Calculations on Zn2CdMgSe4 [P3m1, no. 156] with GGA-PBEsol yield a volume of 25 Å^3/atom.
With GGA-PBEsol, we obtain for Fe4Ni3 [C2/m, no. 12] a volume of 11 Å^3/atom.
As measured, MgF2 (P42/mnm) at ambient pressure has a volume of 10.73 Å³/atom (diffraction). With GGA-PBEsol, we obtain for fluorite-type magnesium fluoride (at 4 GPa) a volume of 10 Å^3/atom.
Calculations on Sn2Hf2S7Te [Cm, no. 8] (at 4 GPa) with rev-vdW-DF2 yield a volume of 23 Å^3/atom.